Simulation summary

At the PBE level, a Lu-for-Ca substitution in tetragonal SrCaF4 [P4/mmm, #123] (1 out of 4) (remark: doubtful) shows a substitutional energy of 2.4 eV.
According to HSE06@PBE, a neutral Te vacancy (next to 1 Hg and 3 Mg) in MgHgTe2 [R3m] (28-atom cell) has a computed largest eigenvalue gap in the neighborhood of the Fermi level of 1.364 eV and a computed E_gap (HOMO-LUMO) of 1.364 eV.
According to LDA, an ultrathin sheet of monoclinic WSSe [Cm, #8] (3 monolayers) has a directionally averaged hole effective mass (harmonic mean) of 0.793 mₑ.
According to SevenNet-l3i5+D3(BJ) (machine-learned potential), an ultrathin sheet of monoclinic Mo2S3Se [Pm, #6] (2 monolayers) has a cleavage energy of 0.5 J m⁻².
At the r2SCAN level, a neutral Ir-on-Al antisite in cubic Ir3Al [Pm-3m, #221] (simulation box of 32 atoms) shows a mean outward displacement of first-shell atoms from the defect site of -0.011 Å and a maximum host-atom displacement of 0.011 Å.
At the LDA level, monoclinic HfTaSi4 [P21/m, #11] (remark: doubtful: it includes the strain energy of another functional's geometry) shows a formation energy from the elements of -0.5 eV per atom.
According to MS2, the (11-20) surface of In4AlP4As [R3m] (8.3 Å film) has an EA of 4.0 eV.
According to PET-OMat-S (machine-learned potential), cubic Ge7C [P-43m, #215] has a volume per atom of 21 Å³/atom.
According to LDA, tetragonal Sr2HfRuO6 [P4/mmm, #123] (remark: doubtful: it includes the strain energy of another functional's geometry) has a formation energy from the elements of -3.1 eV per atom.
According to rSCAN, orthorhombic cobalt monosilicide [Pnma, #62] has a density of electronic states g(E) within roughly 0.4 eV on either side of the Fermi level of 0.481 states/eV per atom.
According to HSE06@PBE, cubic perovskite cesium cadmium bromide has a computed energy gap of 1.8 eV. Experimentally, CsCdBr3 (P63/mmc) has an optical gap of 4.1 eV (experimental value quoted from earlier work).
According to MACE-MPA-0 (machine-learned potential), ZnInAlO4 [Imma] has a Voigt–Reuss–Hill shear modulus of 73.79 GPa, a polycrystalline Young's modulus (Hill) of 191.8 GPa, a highest zone-center phonon frequency of the computed cell of 621.7 cm^-1, an isotropic Poisson ratio (VRH) of 0.300, an isotropic aggregate V_P of 6.799 km/s and a S-wave velocity of the polycrystalline material of 3.635 km/s.